Calculated properties

## YTiVIr2 (#22)
DFT-HSE06 results
volume: 18.3 Å³ per atom

## Hf2TaS4Se2 (#156), neutral Se on the Ta site (Se_Ta), 36-atom supercell
DFT-HSE06 results
mean density of states in a window of roughly ±0.4 eV centred on EF: 0.168 states/eV per atom

## Ag2CrGaF8 (#65), neutral F vacancy defect (Vac_F) (next to 1 Cr), 24-atom supercell
DFT-r2SCAN results
largest host-atom relaxation distance: 0.272 Å

## Mg2Ru2P (P4/mbm), (100) surface, 12.0 Å film
DFT-PBEsol results
γ_surf: 2.05 J/m^2

## BaCaPt (P4/nmm), (101) surface, 12.2 Å film
DFT-PBEsol results
γ_surf: 0.68 J/m^2

## Mg2In5Bi(100) (#55), film thickness 6.8 Å
DFT-r2SCAN results
remark: doubtful: the cells may differ in a second way, such as a distortion that only some of them made, so their differences needn't come from the stated change
γ_surf: 0.29 J/m^2

## Ag3PTe4(100) (#31), film thickness 4.3 Å
DFT-HSE06 results
calculated VBM–CBM gap: 1.21 eV

## Ta2NbWC3 (#160)
DFT-HSE06 results
mean density of states in a window of roughly ±0.4 eV centred on EF: 0.288 states/eV per atom

## W2MoS4Te2, neutral S vacancy defect (Vac_S) (site 4 of 4) in a sheet, 27-atom supercell
HSEsol results
calculated maximum gap around the Fermi energy: 1.060 eV
calculated energy gap between occupied and unoccupied states: 1.060 eV

## BeGeN2 (#33)
DFT-r2SCAN results
calculated VBM–CBM gap: 4.14 eV
experiment: BeGeN2 (Pmc21): band gap = 4.9 eV (powder, diffuse reflectance)

## Ca4Pd2Au (#166), neutral Pd vacancy defect (Vac_Pd), 28-atom supercell
DFT-r2SCAN results
mean density of states in a window of roughly ±0.4 eV centred on EF: 0.523 states/eV per atom

## VPt2Pd (#123)
DFT-PBEsol results
mean density of states in a window of roughly ±0.4 eV centred on EF: 1.003 states/eV per atom
electron spin polarization in an energy window around EF: 68.56 %
largest local magnetic moment (spin contribution): 1.353 μB